Simulation summary

In the lab, GdIr2 (Fd-3m) shows a formation enthalpy of -210 kJ/mol (powder, direct synthesis calorimetry). We ran DFT-r2SCAN on GdIr2 (Fd-3m) and found that its formation energy is -0.8 eV/atom.
When Co1 La6 O12 (No. 148) is calculated with r²SCAN+rVV10, the volume is 15 Å³/atom.
We ran RPBE on the (010) surface of Fe5Ga2Si (C2/m) (slab: large) (remark: relaxed again into space group R-3m) and found that its adsorption energy of C by RPBE is 1.84 eV, its adsorption energy of O by RPBE is -0.44 eV and its adsorption energy of C less that of O by RPBE is 2.29 eV.
When Co2Al (P4/mmm) is calculated with DFT-r2SCAN, the shear modulus is 111 GPa and the Young's modulus is 277 GPa.
We ran r²SCAN+D4 on Nb5 S2 (No. 139) and found that its density is 7.28 g/cm³, its energy above competing phases is 46 meV/atom and its states at Fermi level is 0.68 per eV per atom.
We ran the study of adsorption in HSE06+D4 (starting from r²SCAN+rVV10's structures) on the Ba3 Sb3 Sc1(001) surface (No. 14) (remark: at this coverage) and found that its adsorption energy of OH by HSE06+D4 is -0.85 eV.
We ran DFT-r2SCAN on the Fe2 O5 Sr2(110) surface (No. 69) and found that its surface energy is 1.0 J/m2.
When the H5 La1 Sr1(110) surface (No. 109) is calculated with G0W0 from r²SCAN, with the vacuum from r²SCAN (remark: a learned potential puts a cut that couldn't be used 0.13 J/m² lower), the electron affinity by G0W0 is 2.33 eV and the ionisation energy by G0W0 at the most stable face is 4.89 eV.
When the Sc7 Si2 Te2(001) surface (No. 44) is calculated with r²SCAN+rVV10, the surface energy is 1.1 J/m2.
When Cl1 Mg1 S2 Sb1 (No. 12) is calculated with r²SCAN+rVV10, the shear modulus is 26 GPa and the Young's modulus is 65 GPa.
When Ni2 Si7 U3 (No. 6) is calculated with DFT-r2SCAN, the formation energy is -0.5 eV/atom.
We ran DFT-r2SCAN on the Fe4 Ga1(211) surface (No. 87) and found that its surface energy is 2.1 J/m2.